{"compound": "Br3Cl3Cs2Os", "space_group": "Fmm2", "method": "MACE-MPA-0 (machine-learned potential)", "G_Hill [GPa]": 4.06, "Hill-averaged Young's modulus [GPa]": 10.44}
{"compound": "BaCaMg4P4", "space_group": "P2/m", "method": "PET-OMat-S (machine-learned potential)", "G_Hill [GPa]": 37.06, "Hill-averaged Young's modulus [GPa]": 90.11, "ν_VRH": 0.216, "longitudinal wave velocity of the polycrystalline aggregate [km/s]": 6.056, "S-wave velocity of the polycrystalline material [km/s]": 3.646, "Debye temperature derived from elastic moduli [K]": 417.7}
{"compound": "alpha-Sn", "space_group": "Fd-3m", "lab value": "C11 = 69 GPa (semiconducting form), C12 = 29 GPa (diamond), C44 = 36.2 GPa (inelastic neutron scattering); Sn (beta (white tin), I41/amd): Poisson's ratio = 0.33; Sn (tetragonal, I41/amd): shear modulus = 20.4 GPa (polycrystal), Young's modulus = 49.9 GPa", "method": "GFN1-xTB (tight binding)", "G_Hill [GPa]": 17.48, "Hill-averaged Young's modulus [GPa]": 47.70, "elastic stiffness c11 [GPa]": 74.54, "elastic stiffness c12 [GPa]": 50.70, "elastic stiffness c44 [GPa]": 22.60, "ν_VRH": 0.364}
{"compound": "N3PTi", "space_group": "Amm2", "method": "DFT (r2SCAN)", "G_Hill [GPa]": 63.25, "Hill-averaged Young's modulus [GPa]": 170.9, "ν_VRH": 0.351, "longitudinal wave velocity of the polycrystalline aggregate [km/s]": 9.335, "S-wave velocity of the polycrystalline material [km/s]": 4.477}
{"compound": "BiN3Sc2", "space_group": "Immm", "method": "PET-MAD-S 1.6+D3(BJ) (machine-learned potential)", "G_Hill [GPa]": 117.5, "Hill-averaged Young's modulus [GPa]": 288.0}
{"compound": "MgHgSeTe", "space_group": "R3m", "method": "MACE-MPA-0 (machine-learned potential)", "G_Hill [GPa]": 13.74, "Hill-averaged Young's modulus [GPa]": 36.71, "elastic stiffness c11 [GPa]": 61.62, "elastic stiffness c12 [GPa]": 28.22, "elastic stiffness c13 [GPa]": 23.05, "elastic stiffness c33 [GPa]": 62.94}
{"compound": "LaO8Si2Ta", "space_group": "I-4m2", "method": "SevenNet-0 (machine-learned potential)", "G_Hill [GPa]": 60.39, "Hill-averaged Young's modulus [GPa]": 163.1, "elastic stiffness c11 [GPa]": 319.9, "elastic stiffness c12 [GPa]": 67.94, "elastic stiffness c13 [GPa]": 124.9, "elastic stiffness c33 [GPa]": 388.5}
{"compound": "InGaPSb", "space_group": "P3m1", "system": "on the lattice of InGaAsSb", "method": "DFT (PBE)", "G_Hill [GPa]": 27.72, "Hill-averaged Young's modulus [GPa]": 66.98, "elastic stiffness c11 [GPa]": 78.89, "elastic stiffness c12 [GPa]": 22.53, "elastic stiffness c13 [GPa]": 12.16, "elastic stiffness c33 [GPa]": 92.63}
{"compound": "Co5PtTi4", "space_group": "P4/mmm", "method": "SevenNet-l3i5 (machine-learned potential)", "G_Hill [GPa]": 37.42, "Hill-averaged Young's modulus [GPa]": 104.6, "elastic stiffness c11 [GPa]": 181.4, "elastic stiffness c12 [GPa]": 155.4, "elastic stiffness c13 [GPa]": 154.7, "elastic stiffness c33 [GPa]": 269.5}
{"compound": "Mg5Se6Zn", "space_group": "Cmmm", "method": "MACE-MPA-0 (machine-learned potential)", "G_Hill [GPa]": 40.82, "Hill-averaged Young's modulus [GPa]": 100.7, "ν_VRH": 0.234, "longitudinal wave velocity of the polycrystalline aggregate [km/s]": 5.146, "S-wave velocity of the polycrystalline material [km/s]": 3.033, "Debye temperature derived from elastic moduli [K]": 365.0}
{"compound": "N5NbTi4", "space_group": "R-3m", "method": "PET-MAD-S 1.6 (machine-learned potential)", "G_Hill [GPa]": 142.3, "Hill-averaged Young's modulus [GPa]": 360.4, "elastic stiffness c11 [GPa]": 432.2, "elastic stiffness c12 [GPa]": 139.2, "elastic stiffness c13 [GPa]": 195.0, "elastic stiffness c33 [GPa]": 395.0}
{"compound": "AsIn2N", "space_group": "P-4m2", "system": "in the unit cell of In2NP", "method": "PET-MAD-S 1.6 (machine-learned potential)", "G_Hill [GPa]": 30.43, "Hill-averaged Young's modulus [GPa]": 83.56, "elastic stiffness c11 [GPa]": 172.1, "elastic stiffness c12 [GPa]": 65.61, "elastic stiffness c13 [GPa]": 95.08, "elastic stiffness c33 [GPa]": 131.0}
{"compound": "Fe4Ni", "space_group": "Fmmm", "method": "EAM (force field)", "G_Hill [GPa]": 54.30, "Hill-averaged Young's modulus [GPa]": 148.1, "ν_VRH": 0.363, "longitudinal wave velocity of the polycrystalline aggregate [km/s]": 5.563, "S-wave velocity of the polycrystalline material [km/s]": 2.577, "Debye temperature derived from elastic moduli [K]": 383.3}
{"compound": "S3SnZn", "space_group": "P3m1", "system": "P3m1 before relaxation", "method": "PET-OMat-S+D3(BJ) (machine-learned potential)", "G_Hill [GPa]": 16.19, "Hill-averaged Young's modulus [GPa]": 39.55, "elastic stiffness c11 [GPa]": 82.12, "elastic stiffness c12 [GPa]": 5.61, "elastic stiffness c13 [GPa]": 5.69, "elastic stiffness c33 [GPa]": 33.12}
{"compound": "Al8S3Se5", "space_group": "P3m1", "method": "PET-OMat-S+D3(BJ) (machine-learned potential)", "G_Hill [GPa]": 18.71, "Hill-averaged Young's modulus [GPa]": 46.63, "elastic stiffness c11 [GPa]": 97.36, "elastic stiffness c12 [GPa]": 27.87, "elastic stiffness c13 [GPa]": 9.57, "elastic stiffness c33 [GPa]": 32.54}
{"compound": "Hg4Te5Zn", "space_group": "I-4m2", "method": "Stillinger-Weber (force field)", "G_Hill [GPa]": 15.21, "Hill-averaged Young's modulus [GPa]": 40.95, "elastic stiffness c11 [GPa]": 68.69, "elastic stiffness c12 [GPa]": 29.17, "elastic stiffness c13 [GPa]": 35.94, "elastic stiffness c33 [GPa]": 59.33}
{"compound": "cadmium telluride", "lab value": "shear modulus = 14.2 GPa, Young's modulus = 35.9 GPa (ceramic, 298 K, hot pressed), C11 = 53.5 GPa (cubic), C12 = 36.8 GPa (298 K), C44 = 20.61 GPa (zinc blende, 77 K)", "method": "PBE+D3(BJ)", "G_Hill [GPa]": 12.47, "Hill-averaged Young's modulus [GPa]": 33.91, "elastic stiffness c11 [GPa]": 49.96, "elastic stiffness c12 [GPa]": 35.36, "elastic stiffness c44 [GPa]": 17.85}
{"compound": "CdMgO6Sn2", "space_group": "R3", "method": "MACE-MPA-0 (machine-learned potential)", "G_Hill [GPa]": 56.48, "Hill-averaged Young's modulus [GPa]": 148.6, "elastic stiffness c11 [GPa]": 258.5, "elastic stiffness c12 [GPa]": 120.7, "elastic stiffness c13 [GPa]": 75.40, "elastic stiffness c33 [GPa]": 181.8}
{"compound": "GeSi3", "space_group": "P-4m2", "method": "DFT (PBE)", "G_Hill [GPa]": 59.56, "Hill-averaged Young's modulus [GPa]": 143.8, "elastic stiffness c11 [GPa]": 169.3, "elastic stiffness c12 [GPa]": 25.13, "elastic stiffness c13 [GPa]": 51.28}
{"compound": "GeSi", "space_group": "P-6m2", "method": "MACE-MPA-0 (machine-learned potential)", "G_Hill [GPa]": 47.86, "Hill-averaged Young's modulus [GPa]": 119.5, "elastic stiffness c11 [GPa]": 146.7, "elastic stiffness c12 [GPa]": 52.77, "elastic stiffness c13 [GPa]": 34.75, "elastic stiffness c33 [GPa]": 173.4}
{"compound": "alpha-NaFeO2-type SrHfN2", "space_group": "R-3m", "method": "rev-vdW-DF2", "G_Hill [GPa]": 119.9, "Hill-averaged Young's modulus [GPa]": 287.6, "elastic stiffness c11 [GPa]": 325.8, "elastic stiffness c12 [GPa]": 78.08, "elastic stiffness c13 [GPa]": 68.20}
{"compound": "Ta3Al5", "space_group": "Pmmm", "method": "PET-OMAD-S (machine-learned potential)", "G_Hill [GPa]": 85.77, "Hill-averaged Young's modulus [GPa]": 214.4, "ν_VRH": 0.250, "longitudinal wave velocity of the polycrystalline aggregate [km/s]": 5.404, "S-wave velocity of the polycrystalline material [km/s]": 3.119, "Debye temperature derived from elastic moduli [K]": 409.5}
{"compound": "IMn2P", "space_group": "P3m1", "method": "PET-OMat-S (machine-learned potential)", "remark": "not the ground state; doubtful: it relaxed to a cell whose proportions differ from the given one's by over 8%", "G_Hill [GPa]": 4.40, "Hill-averaged Young's modulus [GPa]": 12.20, "elastic stiffness c11 [GPa]": 29.21, "elastic stiffness c12 [GPa]": 14.66, "elastic stiffness c13 [GPa]": 7.78, "elastic stiffness c33 [GPa]": 43.14}
{"compound": "Fe3Pd", "space_group": "C2/m", "method": "MACE-MPA-0 (machine-learned potential)", "G_Hill [GPa]": 36.00, "Hill-averaged Young's modulus [GPa]": 99.03, "ν_VRH": 0.375, "longitudinal wave velocity of the polycrystalline aggregate [km/s]": 4.547, "S-wave velocity of the polycrystalline material [km/s]": 2.031, "Debye temperature derived from elastic moduli [K]": 289.9}